Simulation summary

When La$_2$IrPd (space group Amm2) is calculated with GGA-PBEsol, the cell volume per atom is 23.6 Å³ per atom.

When Sc4Ni4GaSi3 (space group P2/m) is calculated with PET-OMat-S (machine-learned potential), the cell volume per atom is 14.5 Å³ per atom.

We ran GGA-PBEsol on Co$_6$Ge$_2$Si (space group P-62m) and found that its cell volume per atom is 11.0 Å³ per atom.

We ran GAM on InGaAl4SbAs5 (space group Cm, monoclinic) and found that its cell volume per atom is 26.3 Å³ per atom.

When RhZnBi$_4$ (space group P4/mmm) is calculated with HSE06, the cell volume per atom is 26.4 Å³ per atom.

We ran r²SCAN on Sc$_6$Te$_3$S$_2$ (space group C2) and found that its cell volume per atom is 23.5 Å³ per atom.

When ScBiSe$_3$ (space group Cm) is calculated with LDA, the cell volume per atom is 24.9 Å³ per atom.

We ran GGA-PBEsol on ScSbO$_4$ (space group Cmmm) and found that its cell volume per atom is 11.9 Å³ per atom.

We ran r²SCAN on Mg$_2$Ir$_2$Si (space group P4/mbm) and found that its cell volume per atom is 16.2 Å³ per atom.

Experiment gives BaMgGe (P4/nmm) a volume of 28.42 Å³/atom (diffraction). When BaMgGe (space group Pnma) is calculated with HSE06, the cell volume per atom is 28.3 Å³ per atom.

We ran r²SCAN on Ru$_4$TaNb$_3$C$_6$ (space group P1) and found that its cell volume per atom is 11.9 Å³ per atom.

When InAl3SbAs3 (space group P1) is calculated with HSE06, the cell volume per atom is 25.7 Å³ per atom.